Calculated properties

crystal; space group; case; lab value; method; calculated bandgap energy [eV]
C2GeTi; P6_3mc; (0001) in-plane biaxial strain of +0.8%; -; GW (G₀W₀@PBE); 1.61
Al2BInN4; Pm; -; -; HSE06; 3.41
ordered SnS0.25Se0.5Te0.25; Pm; -; -; LAK; 0.73
NbO4W; Cmmm; (001) in-plane biaxial strain of +3%; -; PBEsol; 0.00
WP; P-6m2; +3% biaxial strain in the (0001) plane, other dimensions held; unstrained WP (Pnma): band gap = 0 eV (a metal, no gap); PBE; 0.00
ordered Si0.5Sn0.5; P6_3mc; -; -; r2SCAN; 0.66
AlAs2In2P; Imm2; +1.5% [010]/[001] shear strain; -; TASK; 1.76
As2MgO6; P4_2/mnm; -; -; PBE0@PBE; 3.19